Q: What does DFT (r2SCAN) give for NaLiSrMgF6 (Pc)?
A: The density is 3.64 g/cm³ and the cohesive energy is 4.78 eV/atom.

Q: What does DFT (r2SCAN) give for rhombohedral GeSb4As3 (R3m)?
A: The density is 6.10 g/cm³, the cohesive energy is 2.79 eV/atom and the states at Fermi level is 0.196 per eV per atom.

Task: estimate the DFT (r2SCAN) result for the triclinic CuBeSi3As5 (10-2) surface (P1) (remark: may be polar).
Answer: surface energy 0.89 J/m2

Task: estimate the r2SCAN+rVV10 result for the (0001) surface of Bi2SbTe4 (R-3m).
Answer: surface energy 0.17 J/m2

Q: What does r2SCANh, of the electrons alone, at long wavelengths give for monoclinic K4TaNb3O8F8 (P2/c)?
A: The refractive index is 1.740 and the birefringence is 0.375.

Q: What does r2SCAN+U give for triclinic Hf3V4O16 (P-1) (temperature: 300)?
A: The lattice thermal conductivity along c at 300 K by the Boltzmann equation in r2SCAN+U is 2.47 W/(m K).

Task: estimate the Boltzmann equation in PET-OMat, on a structure that the potential relaxed and DFT didn't result for CeHf7O16 (P2) (temperature: 300).
Answer: share of the lattice thermal conductivity that is tunnelling between modes at 300 K by the Boltzmann equation in a learned potential 9.04 %, share of the heat-carrying phonons' scattering that is by four-phonon collisions at 300 K by the Boltzmann equation in a learned potential 3.6 %, free path beyond which half of the heat is carried at 300 K by the Boltzmann equation in a learned potential 34.3 nm, lattice thermal conductivity along a at 300 K by the Boltzmann equation in a learned potential 7.10 W/(m K), lattice thermal conductivity along b at 300 K by the Boltzmann equation in a learned potential 3.93 W/(m K) and lattice thermal conductivity along c at 300 K by the Boltzmann equation in a learned potential 7.70 W/(m K)

Task: estimate the full matrix elements in PBEsol, on HSE06's bands result for rhombohedral Ga3AlO6 (R3) (carriers: electrons).
Answer: electron mobility from full matrix elements 330 cm²/(V s)

Q: What does r2SCAN+U give for cubic CsCuWO4 (F-43m)?
A: The net magnetic moment is 0.00 μB/atom.

Task: estimate the r2SCAN+rVV10 result for LuCo4Sn3Sb9 (R3).
Answer: volume 21.9 Å³/atom

Q: What does hybrid DFT (HSE06) give for 4H-AlN?
A: The highest vibration at Γ, without the longitudinal shift, in HSE06 is 859 cm⁻¹, the scattering efficiency of the strongest Raman line above 50 cm⁻¹ in HSE06 is 25.4 10⁻⁹ per cm and steradian, the scattering efficiency of all the Raman lines above 50 cm⁻¹, longitudinal ones aside, in HSE06 is 84.3 10⁻⁹ per cm and steradian, the share of the strongest Raman line in the spectrum's area, in HSE06 is 30 % and the frequency of the strongest Raman line in HSE06 is 662 cm⁻¹.
In experiments on AlN (F-43m), the highest zone-centre phonon is 646 cm⁻¹ (film, infrared spectroscopic ellipsometry).

Task: estimate the r2SCAN+rVV10 result for triclinic Cs8Hf5O2H2F30 (P-1).
Answer: bulk modulus 28 GPa

Task: estimate the hybrid DFT (HSE06) result for SrPbSe2 (I41/amd).
Answer: calculated least direct gap 2.04 eV and calculated band gap with spin-orbit coupling 1.37 eV

Task: estimate the Meep, on r2SCAN with the gap of HSE06 result for rhombohedral LaInSn3Se5 (R3m) (gap: HSE06, wavelength: 413, period: 113, width: 34, height: 170).
Answer: wire-grid extinction ratio at 413 nm 52.3 dB and wire-grid transmittance at 413 nm 59 %

Task: estimate the DFT (r2SCAN) result for orthorhombic TaNb3C4 (Cmmm).
Answer: net magnetic moment 0.00 μB/atom

Task: estimate the DFT-PBEsol result for tetragonal ThIrPd2 (P4/mmm).
Answer: shear modulus 73 GPa and Young's modulus 193 GPa